Simulation summary

r2SCAN gives K5AuI4 [I4/mmm, no. 139] a length of lattice vector a of 4.969 Å and a c-axis length of 35.07 Å.

PBEsol predicts that Sr4CaCdPNBi2 [P4mm] has an arithmetic mean of the Voigt and Reuss shear moduli of 26.45 GPa, a VRH-averaged elastic modulus E of 65.53 GPa, a largest normal-mode wavenumber at the simulation cell's Brillouin-zone center of 562.5 cm⁻¹, a Poisson's ratio (Hill) of 0.239, an aggregate compressional wave velocity V_P of 3.765 km/s and a transverse wave speed c_T in a polycrystalline solid of 2.206 km/s.

PET-OMat-S (machine-learned potential) gives V7Fe6 [R-3m, no. 166] an arithmetic mean of the Voigt and Reuss shear moduli of 69.75 GPa, a VRH-averaged elastic modulus E of 183.7 GPa, a C11 of 302.7 GPa, a C12 of 135.7 GPa, a C13 of 110.7 GPa and a C33 of 213.0 GPa.

HSE06 predicts that a substitutional lead impurity at the silicon site (PbSi) in beta-Y2Si2O7 [C2/m, no. 12] (sublattice concentration 1/6) has a substitution energy E_sub of 8.32 eV.

rVV10 predicts that W2STe3 [P-3m1, no. 164] has an arithmetic mean of the Voigt and Reuss shear moduli of 29.75 GPa, a VRH-averaged elastic modulus E of 72.96 GPa, a C11 of 142.6 GPa, a C12 of 28.54 GPa and a C13 of 13.78 GPa.

PET-MAD-S 1.6 (machine-learned potential) gives a neutral missing scandium atom (VSc) (site 3 of 3) in ScAlN2 [Cm, no. 8] (36-atom supercell, referenced to the pure elements) an E_f of 8.81 eV.

PBEsol predicts that Mg2LaAu4Zn [R-3m, no. 166] has a D(E) averaged from about 0.2 eV below to about 0.2 eV above E_F of 0.484 states/eV per atom, an arithmetic mean of the Voigt and Reuss shear moduli of 23.19 GPa, a VRH-averaged elastic modulus E of 64.02 GPa, a C11 of 143.6 GPa, a C12 of 65.05 GPa and a C13 of 70.07 GPa.

r2SCAN+D3(BJ) predicts that Au3F8 [P21/c, no. 14] has a b-axis length of 10.70 Å and a β angle of the conventional unit cell of 132.0 °. In the lab, it shows b = 10.708 Å (single crystal, single-crystal diffraction, on the paper's own axes).